Compound; Symmetry; Case; Theory; Remark; Highest phonon wavenumber at q = 0 (without LO–TO splitting) [cm^-1]; observed
Li3PO4; I-42m; -; SevenNet-0 (machine-learned potential); without LO-TO splitting; 954; Li3PO4 (Pnma): highest zone-centre phonon 1153 cm⁻¹ (powder, infrared absorption)
trigonal BaOsSbO6; P312; -; SevenNet-0 (machine-learned potential); without LO-TO splitting; 610; -
tetragonal magnesium hafnate; P4mm; -; PBEsol; without LO-TO splitting; 655; -
cubic PdAgZnAl; F-43m; -; PET-OMat-S (machine-learned potential); without LO-TO splitting; 224; -
CoPt2Cu; P4/mmm; -; BEEF-vdW; without LO-TO splitting; 237; -
rhombohedral Y4SeS2; R-3m; -; rVV10; without LO-TO splitting; 288; -
monoclinic C3H9ISn; P21/m; P = 1.5 GPa; HSE06+D3(BJ); without LO-TO splitting; 3212; -
C28H20F4N6; P21/m; at 1.5 GPa; rVV10; without LO-TO splitting; 3374; -
tetragonal MgIrLi2; I4/mmm; -; LDA; without LO-TO splitting; 469; -
tetragonal Mg2Pt9Ru; P4/mmm; -; PBEsol; without LO-TO splitting; 294; -
rhombohedral MgLa2HfO6; R-3; -; SevenNet-l3i5 (machine-learned potential); without LO-TO splitting; 684; -
ScCo2; Fd-3m; on the lattice of UCo2; PBEsol; without LO-TO splitting; 320; -
rhombohedral TiW6Al; R-3m; -; HSE06; without LO-TO splitting; 320; -
rhombohedral RuAuF6; R-3m; -; SevenNet-0 (machine-learned potential); without LO-TO splitting; 628; -
trigonal Fe3Co3Pt4; P3m1; -; MACE-MPA-0 (machine-learned potential); without LO-TO splitting; 239; -
monoclinic PbSnCdSe3; P21/m; -; SevenNet-0 (machine-learned potential); without LO-TO splitting; 161; -
trigonal Zn6STe5; P3m1; -; Stillinger-Weber (force field); without LO-TO splitting; 396; -
rhombohedral NiPt2Cu4; R3m; -; SevenNet-0 (machine-learned potential); without LO-TO splitting; 261; -
monoclinic HfTaSi3C5; Cm; -; SevenNet-l3i5 (machine-learned potential); without LO-TO splitting; 791; -
cubic Ba2IrPtS6; Fm-3m; -; MACE-MPA-0 (machine-learned potential); without LO-TO splitting; 309; -
rhombohedral PtGa2SnO6; R3; -; MACE-MPA-0 (machine-learned potential); without LO-TO splitting; 573; -
orthorhombic PbH3BrClF; Pnma; -; r2SCAN+D3(BJ); without LO-TO splitting; 1928; -
rhombohedral Ge3Si3N8; R3; -1.5% equibiaxial strain in (0001); PBEsol; without LO-TO splitting; 926; -
monoclinic LiNaBi2Te4; P2/m; -; PBEsol; without LO-TO splitting; 170; -